Calculated properties

ordered LiSn0.5Si0.5S2 (No. 8); PBEsol; magnetic moment: 0.00 Bohr magnetons per atom
Rb3NbO4 (No. 31); r2SCAN; crystal density: 3.52 g/cc; decomposition energy (negative if stable): 19 meV per atom; E_coh: 4.85 eV atom⁻¹
MgCuSn (F-43m); the RPA on formation and cohesion (on PBEsol's orbitals); cohesive energy E_coh from ACFDT-RPA: 2.77 eV atom⁻¹
Rb2Sn2O3 (No. 15); HSE06; theoretical band gap: 1.74 eV
NdPt3Be2 (P6/mmm); r²SCAN+rVV10 (remark: 4f moments left out); magnetic moment: 0.00 Bohr magnetons per atom
ordered In0.25Ga0.75Te0.25Se0.75 (No. 160); r²SCAN+rVV10 with independent particles and HSE06's gap; ion-clamped dielectric constant within the independent-particle approximation (IPA): 7.75; difference in optical absorption threshold between polarizations: 1.12 eV; maximum theoretical power conversion efficiency (PCE) of a solar absorber layer 500 nm thick: 23.2 %; absorption coefficient at 589 nm: 1.45 per μm
allabogdanite (Fe2P) (Pnma); r2SCAN; magnetic moment: 1.02 Bohr magnetons per atom; vs observed: Fe2P (hexagonal, P-62m): saturation moment per atom 0.98 μB
Ca7TlIn2N2 (No. 65); r²SCAN+rVV10; largest principal plasma frequency: 4.17 eV; ħω_p,max − ħω_p,min: 1.94 eV
SnAs2S (No. 11); r²SCAN+rVV10; volume per atom: 24.0 Å^3/atom
Pa14Ni8Cu42Al (No. 174); r²SCAN, from the Fermi surface; average unscreened plasma frequency: 0.92 eV
ordered Cd0.5Zn0.5Te (No. 115); r2SCAN; magnetic moment: 0.00 Bohr magnetons per atom
ZnAlAsSe (R3m); a calculation of effective masses (r²SCAN on HSE06's structure, without spin-orbit coupling); hole effective mass in the lightest direction: 0.40 m_0; maximum eigenvalue of the hole effective-mass tensor: 1.65 m_0; splitting between the top two valence bands at the VBM: 0.00 eV; minimum CB to CB+1 separation ΔE_min around the CBM: 0.93 eV; minimum splitting between the top two valence bands near the VBM: 0.00 eV; average effective mass of the heavier carrier (r2SCAN): 0.53 m_0
LuInF6 (No. 148); HSE06; theoretical band gap: 7.95 eV
Na2C2O4 (P21/c); r2SCAN; volume per atom: 11.6 Å^3/atom; vs observed: volume 11.92 Å³/atom (295 K, diffraction)
AgZn2InSe4 (I-4); r2SCAN; volume per atom: 25.2 Å^3/atom
KYTe2 (No. 166); r²SCAN+rVV10 (remark: without LO-TO splitting); highest-frequency Γ mode without LO–TO splitting: 186 1/cm
MgPd2 (No. 62); r²SCAN+rVV10; ΔE_f: -0.57 eV atom⁻¹
2H-LiNbSe2 (No. 194); optB86b-vdW; volume per atom: 18.0 Å^3/atom
CsRbSn2Br6 (Amm2); r²SCAN+rVV10, averaged at 300 K; mean hole effective mass m_h*: 0.11 m_0
Ti2InN MAX phase; r²SCAN+rVV10; ΔE_f: -1.26 eV atom⁻¹
Lu2NiIr (Fm-3m), wavelength: 633, thickness: 10; PBEsol; volume-normalized absorption cross-section of a small spherical particle in water, averaged over λ = 400–700 nm: 20.1 μm² per μm³; volume-normalized absorption cross-section of a small spherical particle in water, averaged over λ = 700–1350 nm: 6.9 μm² per μm³; average interband ε_2 from 800 to 2500 nm: 31.3
TaFeSb (Pnma); r2SCAN; volume per atom: 17.0 Å^3/atom
Tl3InCl4 (No. 99); r2SCAN; optical permittivity ε_opt: 5.36
Sn3BrF5 (P21/c); r2SCAN; magnetic moment: 0.00 Bohr magnetons per atom